Calculated properties

Measurements on CaV2O4 (Pnma) find a volume of 10.54 Å³/atom (diffraction). DFT-r2SCAN predicts that CaV2O4 [Fd-3m] has a cell volume per atom of 11.9 Å^3/atom. SevenNet-l3i5 (machine-learned potential) gives BiYb2Te [R-3m, No. 166] a cell volume per atom of 33.1 Å^3/atom.